First-principles data

PET-MAD-S 1.6 (machine-learned potential) predicts that tetragonal Sr2Ca2SbBiSe (I4mm) has a formation energy of -1.43 eV per atom.
DFT-PBEsol predicts that rhombohedral TlSbSe2 (R-3m) has a bulk modulus of 44 GPa.
DFT-HSE06 gives monoclinic SnSeO5 (C2/c) (at 6 GPa) a theoretical band gap of 3.89 eV.
DFT-r2SCAN predicts that tetragonal Sc2Co4SnGe (P4/nmm) has a transverse speed of sound in a polycrystal of 3.303 km/s and an elastic Debye temperature of 455.6 K.
DD-RSH-CAM predicts that n = 2 Ruddlesden–Popper Sr3Ti2O7 (+1.5% biaxial strain in the (100) plane) has a theoretical band gap of 4.59 eV. When unstrained Sr3Ti2O7 (I4/mmm) is measured, the band gap is 3.44 eV (powder, 295 K, diffuse reflectance).
DFT (LDA) gives rhombohedral Fe2Se3 (diiron triselenide) (R-3) a net magnetic moment of 0.21 μB per atom.
DFT-PBEsol predicts that tetragonal Na2Fe2OSe2 (I4/mmm) (spins up-up-down-down) has a theoretical band gap of 0.00 eV.
EAM (force field) gives L12 TiPd3 (Pm-3m) (-3.6% uniaxial strain along [111]) an energy relative to the unstrained cell of 10.02 meV/atom and a uniaxial stress, positive in tension of -5.785 GPa.
N12 gives rhombohedral Ta3Co3Al2 (R32) a volume of 14.0 Å³ per atom.
PBEsol+D3(BJ)+SOC gives monoclinic Na5NpO6 (C2/m) a volume of 12.2 Å³ per atom. In the lab, it shows a volume of 13.07 Å³/atom (298 K, diffraction).
PET-MAD-S 1.6 (machine-learned potential) predicts that tetragonal BaZrN2 (I-42d) has a lowest optical phonon at the zone centre (negative if imaginary) of 102.0 cm⁻¹.
PBEsol+DMFT gives C40 titanium disilicide (P6_222) (+0.5% uniaxial strain along [1-100]) a largest lasting moment of a d shell in the paramagnet of 0.072 μB, a largest instantaneous moment of a d shell of 1.636 μB and a mass enhancement of the quasiparticles of 1.095.
DFT (LDA) predicts that tetragonal WO3 (tungstia) (P-42_1m) has a theoretical smallest direct gap of 1.117 eV. In experiments on WO3 (P21/c), the smallest direct gap is 3.5 eV (direct optical gap, photoelectrochemical).
DFT-HSE06 gives Lu2Sn2O7 (Fd-3m) (at 4 GPa) a theoretical smallest direct gap of 4.529 eV.
TM gives tetragonal LiZrPt2 (P4/mmm) (on the lattice of LiNbPt2) (remark: doubtful) a mean Fermi velocity of 5.808 10⁵ m/s.
DFT-r2SCAN gives ZnS (P3m1) a volume of 19.6 Å³ per atom. When ZnS (16-layer polytype, P63mc) is measured, the volume is 19.78 Å³/atom (diffraction).
DFT-r2SCAN predicts that tetragonal CsNa2PSe4 (I-42m) has a shear modulus (Hill average) of 8.70 GPa, a Young's modulus (Hill average) of 22.92 GPa, an elastic constant C11 of 41.93 GPa, an elastic constant C12 of 18.00 GPa and an elastic constant C13 of 12.09 GPa.
DFT-r2SCAN predicts that monoclinic Cu3AuAg2Zn8 (Pm) (remark: doubtful: the cell's symmetry or starting geometry may have kept it from a lower structure) has a density of states within about 0.4 eV of the Fermi level of 0.232 states/eV per atom.
MACE-MPA-0 (machine-learned potential) predicts that orthorhombic Y4AsSb3 (Cmmm) has a shear modulus (Hill average) of 38.47 GPa, a Young's modulus (Hill average) of 95.46 GPa, a Poisson's ratio (Hill average) of 0.241, a longitudinal speed of sound in a polycrystal of 4.428 km/s, a transverse speed of sound in a polycrystal of 2.588 km/s and an elastic Debye temperature of 278.9 K.
HSE12 predicts that In5AsSb4 (I-4) has a theoretical smallest direct gap of 0.498 eV.
DFT-r2SCAN gives orthorhombic CaAuIn (Pnma) (at 1 GPa) a longest distance from In to its first shell of neighbours of 2.879 Å and a change in volume of -1.498 %.
MS-PBEl predicts that tetragonal BaSrMnO4 (I4mm) has a net magnetic moment of 0.00 μB per atom.
DFT-r2SCAN predicts that monoclinic Ga3BN3P (Cm) (on the lattice of Al3BN3P) (remark: doubtful: the gap is so narrow that the bands may be crossed or inverted) has a theoretical smallest direct gap of 0.178 eV.
TASK predicts that tetragonal CaMnSb2 (P4/nmm) (+3% biaxial strain in the (001) plane, other dimensions held) has a largest spin moment on one atom of 4.362 μB.
r2SCAN+rVV10 predicts that NiAs-type chromous sulfide (on the lattice of NbS) has a net magnetic moment of 1.93 μB per atom.
DFT-PBEsol gives Co4Cu5Ni (P2/m) a density of states within about 0.2 eV of the Fermi level of 1.113 states/eV per atom, a spin polarisation near the Fermi level of -65.83 % and a largest spin moment on one atom of 1.644 μB.
rVV10 predicts that triclinic C6H2Ga2Cl2O4 (P-1) has a formation energy of -0.72 eV per atom.
MS1 gives layered perovskite SRO214 (I4/mmm) (at 15 GPa) a density of states within about 0.2 eV of the Fermi level of 0.436 states/eV per atom.
DFT-HSE06 gives ZnHgSSe (P3m1) (-4.5% biaxial strain in the (10-10) plane) a volume of 23.4 Å³ per atom.
SCAN predicts that cubic Sc3Al (Pm-3m) has a volume of 21.7 Å³ per atom.
DFT-r2SCAN gives Cu2Al5 (I4/mmm) (-1.5% biaxial strain in the (100) plane) a theoretical band gap of 0.00 eV.
DFT-HSE06 gives triclinic CuGeF6 (P-1) a formation energy of -2.30 eV per atom.